Computed values

We ran evGW@r2SCAN on Rb<sub>2</sub>RuO<sub>2</sub>Cl<sub>4</sub> (space group I4/mmm) (on the lattice of Cs2RuO2Cl4) and found that its calculated E<sub>g</sub> is 5.4 eV.

When TiCu<sub>4</sub>Al intermetallic (space group Cmmm) is calculated with DFT (PBEsol), the frequency of the lowest Γ-point optical mode (negative values denote imaginary frequencies) is 22.10 cm^-1, the electron-phonon coupling strength λ is 0.190 and the mean free path of electrons at 300 K is 11.33 nm.

We ran HSE06+D3(BJ) on ordered W<sub>0.5</sub>Mo<sub>0.5</sub>S<sub>2</sub> (space group P-6m2) (-2% uniaxial strain along [11-20]) and found that its calculated lowest direct bandgap is 2.031 eV. Measurements on unstrained W0.5Mo0.5S2 (alloy, 2H, P63/mmc) find a smallest direct gap of 1.94 eV (80 K, reflectance spectroscopy).

We ran MS-B86bl on ordered Mo<sub>0.5</sub>W<sub>0.5</sub>Fe<sub>3</sub>Si<sub>2</sub> (space group I4/mmm) and found that its density of states within about 0.4 eV of the Fermi energy is 0.469 states/eV per atom and its enthalpy of mixing ΔH<sub>mix</sub> from the P4/mmm end members WFe<sub>3</sub>Si<sub>2</sub> and MoFe<sub>3</sub>Si<sub>2</sub> is -0.811 meV/atom.

When Fe<sub>4</sub>Pd<sub>6</sub>ZnAg intermetallic (space group I4/mmm) is calculated with AM05, the calculated E<sub>g</sub> is 0.0 eV.

When Cu<sub>2</sub>SnSTe<sub>2</sub> (space group Cmc2<sub>1</sub>) is calculated with DFT (PBEsol), the density of states within about 0.4 eV of the Fermi energy is 0.333 states/eV per atom and the largest normal-mode wavenumber at the simulation cell's Brillouin-zone center is 295.8 cm^-1.

When ordered ZrSiTe<sub>0.5</sub>Se<sub>0.5</sub> (space group P4mm) is calculated with r2SCAN meta-GGA, the a is 3.627 Å, the lattice parameter c is 9.637 Å, the ρ is 5.832 g/cc, the mean nearest-neighbour (NN) spacing is 2.734 Å and the mean interatomic distance between silicon and its 8 nearest neighbouring atoms is 2.687 Å.

When ScTiPt<sub>2</sub> intermetallic (space group Pmma) is calculated with DFT-LDA (remark: doubtful: it includes the strain energy of another functional's geometry), the E<sub>form</sub> is -1.1 eV atom⁻¹.

When yttrium gold boride (YAu<sub>3</sub>B<sub>2</sub>) (space group P6/mmm) is calculated with DFT-LDA (remark: doubtful: it includes the strain energy of another functional's geometry), the E<sub>form</sub> is 0.1 eV atom⁻¹.

We ran PET-MAD-S 1.6 (machine-learned potential) on lanthanum palladium zinc germanide (LaPdZnGe<sub>2</sub>) (space group I-4m2) (+1% biaxial strain in the (110) plane) and found that its mean atomic volume is 19 Å³/atom.

We ran r2SCAN meta-GGA on ScAgCd2 (space group Fm-3m) and found that its mean atomic volume is 20 Å³/atom.

We ran PET-MAD-S 1.6 (machine-learned potential) on lithium strontium rhodium fluoride (LiSrRhF<sub>6</sub>) (space group P312) and found that its bulk modulus B is 60 GPa.

We ran mBEEF on Ti6GaSb (space group Pm-3) and found that its mean atomic volume is 17 Å³/atom.

When cesium tin bromide (space group I4/mcm) is calculated with MACE-MPA-0 (machine-learned potential), the frequency of the lowest Γ-point optical mode (negative values denote imaginary frequencies) is -31.93 cm^-1.

We ran HSE06+BSE on strontium magnesium oxide (SrMgO<sub>2</sub>) (space group I4<sub>1</sub>/amd) and found that its refractive index at λ = 589 nm from the Bethe–Salpeter equation is 1.960.

We ran r2SCAN meta-GGA on La3CuSnSe7 (space group P63, No. 173) (-2.4% biaxial strain in the (0001) plane) and found that its (0001) out-of-plane strain is 4.660 %.

When CuAlGaO4 (space group Imma) is calculated with PBEsol+D3, the magnetic moment per atom is 0.1 Bohr magnetons per atom.

We ran PET-OMat-S (machine-learned potential) on calcium carbide (Ca<sub>2</sub>C) (space group Fm-3m) and found that its frequency of the lowest Γ-point optical mode (negative values denote imaginary frequencies) is 227.5 cm^-1.

We ran r2SCAN meta-GGA on ordered Ba<sub>0.5</sub>Sr<sub>0.5</sub>SO<sub>4</sub> (space group P-3m1) and found that its effective mass of electrons is 0.68 m0.

When C<sub>3</sub>Si<sub>5</sub> (space group R3m) is calculated with MACE-MPA-0 (machine-learned potential), the E<sub>form</sub> is 0.0 eV atom⁻¹.

We ran HSE06 hybrid DFT on TiAgIn intermetallic (space group P6<sub>3</sub>/mmc) and found that its C<sub>33</sub> is 191.3 GPa, its C<sub>44</sub> is 34.12 GPa, its ν<sub>VRH</sub> is 0.301, its longitudinal sound velocity v<sub>l</sub> (polycrystalline) is 4.610 km s⁻¹, its v<sub>t</sub> (polycrystal) is 2.460 km s⁻¹ and its Debye temperature from elastic wave velocities is 308.5 K.

We ran GFN1-xTB (tight binding) on InAl5P6 (space group C222) and found that its bulk modulus B is 70 GPa.

When Rb<sub>2</sub>AgAsF<sub>6</sub> (space group Fm-3m) is calculated with DD-r2SCANH, the calculated lowest direct bandgap is 6.588 eV.

We ran HSE06 hybrid DFT on Ta<sub>5</sub>Pd<sub>2</sub> intermetallic (space group I4/mmm) and found that its mean atomic volume is 17 Å³/atom.

When Y<sub>3</sub>SbTe<sub>2</sub> (space group Immm) is calculated with DFT (PBEsol), the Debye temperature from elastic wave velocities is 249.9 K.

We ran LDA (VWN) on AgCu<sub>2</sub>Sn intermetallic (space group I-4m2) (on the lattice of AgCu2Al) and found that its density of states within about 0.2 eV of the Fermi energy is 0.246 states/eV per atom and its mean carrier speed at the Fermi energy is 10.28 10⁵ m/s.

We ran LAK on L1₂-ordered Pt<sub>3</sub>Ag (+0.8% uniaxial strain along [001]) and found that its mean atomic volume is 17 Å³/atom. In experiments on unstrained Pt3Ag (Pm-3m), the volume is 14.83 Å³/atom (diffraction).

We ran HSE06 hybrid DFT on silver aluminum tin telluride (AgAlSnTe<sub>4</sub>) (space group I-4) and found that its calculated lowest direct bandgap is 1.600 eV.

When iron digermanide (space group I4/mcm) (-1.6% uniaxial strain along [001]) is calculated with DFT (PBEsol), the magnetic moment per atom is 0.4 Bohr magnetons per atom.

When B7N6As (space group R3m) is calculated with r2SCAN meta-GGA, the frequency of the lowest Γ-point optical mode (negative values denote imaginary frequencies) is 79.87 cm^-1.

We ran PET-MAD-S 1.6 (machine-learned potential) on tantalum niobium molybdenum carbide (TaNbMo<sub>2</sub>C<sub>3</sub>) (space group R3m) and found that its E<sub>form</sub> is -0.3 eV atom⁻¹.

When BaAsF (space group Cmcm) (+2% biaxial strain in the (001) plane) is calculated with rev-vdW-DF2, the total energy per atom referenced to zero strain is 5.535 meV/atom and the mean in-plane normal stress in the tension-positive convention is 1.762 GPa.